We ran HISS+SOC on LiZrNiIn (P-43m) and found that its density of states N(E) averaged over approximately EF ± 0.4 eV is 0.199 states/eV per atom.
We ran PBEsol+DMFT on Fe3Sn2 (R-3m) (at 3 GPa) and found that its largest persistent d-electron local moment in the paramagnet is 1.420 Bohr magnetons, its max. instantaneous d moment is 2.133 Bohr magnetons and its mass enhancement factor is 3.456.
When MgCu2-type PuNi2 is calculated with optB86b-vdW+SOC, the net magnetic moment μ is 1.51 μB per atom.
We ran PBEsol on LaNd2SnO (P4/mmm) (+2% biaxial strain in (001), no Poisson relaxation) and found that its mean nearest-neighbour (NN) spacing is 2.687 angstrom, its minimum first-shell distance around O is 2.478 angstrom and its maximum first-shell O–neighbour separation r_max is 2.495 angstrom.
We ran HSE06@PBE on InAlPAs (Pmm2) (+3% uniaxial strain along [001], other dimensions held) and found that its calculated minimum direct band gap is 1.563 eV.
We ran LDA on MnCoCl3I (P1) (remark: not the ground state) and found that its net magnetic moment μ is 1.33 μB per atom.
We ran PBEsol on Rh2Pt2Cu3 (C2/m) and found that its ΔEf is -0.02 eV per atom.
We ran r2SCAN on orthorhombic zinc germanium nitride (Pna2_1) (+1% strain applied along the [001] axis) and found that its mh* (harmonic average over directions) is 0.535 m₀, its strain energy Es is 1.238 meV/atom and its applied uniaxial stress (σ > 0 for tension) is 3.304 GPa.
We ran PBEsol on GdNi5 (P6/mmm) and found that its density of states N(E) averaged over approximately EF ± 0.2 eV is 1.114 states/eV per atom, its electron spin polarization in an energy window around EF is -13.29 % and its maximum local spin moment is 6.755 Bohr magnetons.
When ordered Hg0.5Mg0.5S0.25Te0.75 (Pmmm) is calculated with optB88-vdW, the density of states N(E) averaged over approximately EF ± 0.2 eV is 0.268 states/eV per atom.
We ran PBEsol on Hf2CN4 (P-3m1) (+3% biaxial strain in (0001), no Poisson relaxation) and found that its CBM effective mass is 0.99 m₀.
We ran r2SCAN+rVV10 on Ir7In (Fm-3m) (remark: doubtful) and found that its density of states N(E) averaged over approximately EF ± 0.2 eV is 0.711 states/eV per atom.
When C10F4N4S4 (P21/c) is calculated with HSE06+D3(BJ) (remark: doubtful: it includes the strain energy of another functional's geometry), the ΔEf is -0.18 eV per atom.
We ran SevenNet-0 (machine-learned potential) on Ti2NiSi2 (P4/mbm) and found that its Hill-averaged shear modulus GH is 71.80 GPa, its isotropic Young's modulus in the Voigt–Reuss–Hill (VRH) scheme is 190.4 GPa, its elastic constant C11 is 269.9 GPa, its elastic constant C12 is 146.9 GPa, its elastic constant C13 is 143.5 GPa and its elastic constant C33 is 240.1 GPa.
We ran HSE06 on Nb3Au (Pm-3n) and found that its ΔEf is -0.10 eV per atom.
When C18H8N4O2 (C2/m) (pressure: 2 GPa) is calculated with HSE06+D3, the unit-cell edge length a is 10.12 angstrom, the cell length b is 15.71 angstrom, the unit-cell parameter c is 3.616 angstrom, the theoretical density is 1.809 g cm⁻³, the mean nearest-neighbour (NN) spacing is 1.198 angstrom and the minimum first-shell distance around C is 1.081 angstrom. As measured, C18H8N4O2 (C2/m) has a = 10.591, b = 16.035, c = 3.802 Å (296 K, X-ray diffraction, on the paper's own axes).
When ordered Mg0.25Cd0.75Se0.25S0.25Te0.5 (Cm) is calculated with HSE06, the unit-cell edge length a is 14.63 angstrom, the cell length b is 4.415 angstrom, the unit-cell parameter c is 7.646 angstrom, the theoretical density is 4.978 g cm⁻³, the mean nearest-neighbour (NN) spacing is 2.635 angstrom and the conventional-cell β is 100.6 deg.
We ran HSE06+D3 on C7H8N4S (P21) and found that its calculated minimum direct band gap is 3.869 eV.
When Fe7Co (R-3m) is calculated with r2SCAN, the cell volume per atom is 11.6 Å³ per atom.
When C6H14S5 (C2) (pressure: 3 GPa) is calculated with HSE12s, the calculated minimum direct band gap is 5.008 eV.
When Pt3Ni (P4/mmm) (+1.6% uniaxial strain along [001], other dimensions held) is calculated with MS-B86bl, the net magnetic moment μ is 0.46 μB per atom.
We ran PBEsol+D3(BJ) on MgCu2SiTe3S (Pc) and found that its CBM effective mass is 0.38 m₀.
When Sr2RuAlO6 (Fm-3m) (+2% biaxial strain in the (001) plane, other dimensions held) is calculated with PBEsol+DMFT (remark: not the ground state), the calculated bandgap energy is 0.94 eV.
We ran vdW-DF-C09 on HfNb2MoC4 (C2/m) (-0.75% strain applied along the [001] axis) and found that its cell volume per atom is 11.1 Å³ per atom.